Calculated properties

- rhombohedral Bi (#166): MACE-MPA-0 (machine-learned potential) volume 37 Å³ per atom [measured: volume = 35.07 Å³/atom (78 K, diffraction)]
- monoclinic Nb₂Mo₂CN₃ (#10), -1% uniaxial strain along [010]: SevenNet-0 (machine-learned potential) volume 11 Å³ per atom
- hexagonal Re (#194), +2% uniaxial strain along [0001]: EAM (force field) volume 15 Å³ per atom
- Ni (Im-3m): GGA-PBEsol volume 10 Å³ per atom [measured: Ni (Fm-3m): volume = 10.94 Å³/atom (293 K, diffraction)]
- orthorhombic NiGe (Pnma), +1% uniaxial strain along [010]: PET-OMAD-S (machine-learned potential) volume 13 Å³ per atom [measured: unstrained NiGe (Pnma): volume = 13.40 Å³/atom (diffraction)]
- MoNbN (P3m1): PET-OMat-S (machine-learned potential) volume 13 Å³ per atom
- MnN (I-4m2), +0.75% biaxial strain in the (001) plane: PET-OMat-S (machine-learned potential) volume 10 Å³ per atom
- KCdCO3F (P-6m2): r²SCAN volume 14 Å³ per atom [measured: volume = 14.44 Å³/atom (293 K, diffraction)]
- tetragonal NaGe₅ (#113), +1% uniaxial strain along [110]: GGA-PBEsol volume 21 Å³ per atom
- monoclinic Cd₄S₃Te (#8), at 4 GPa: LDA volume 25 Å³ per atom
- tetragonal GeInSbS₄ (#119): SevenNet-l3i5 (machine-learned potential) volume 23 Å³ per atom
- AlP (P63/mmc): PET-MAD-S 1.6 (machine-learned potential) volume 19 Å³ per atom
- SiO2 (Pna21): PET-MAD-S 1.6 (machine-learned potential) volume 15 Å³ per atom [measured: SiO2 (P3121): volume = 12.58 Å³/atom (diffraction)]
- simple cubic BaBiO₃, started as Pm-3m: GGA-PBE volume 18 Å³ per atom [measured: BaBiO3 (C2/m): volume = 16.42 Å³/atom (diffraction)]
- SnSSe (P63mc), +1.5% biaxial strain in the (0001) plane: PBE+D3(BJ) volume 25 Å³ per atom
- orthorhombic Sr₂SnZrO₆ (#25): GGA-PBE volume 14 Å³ per atom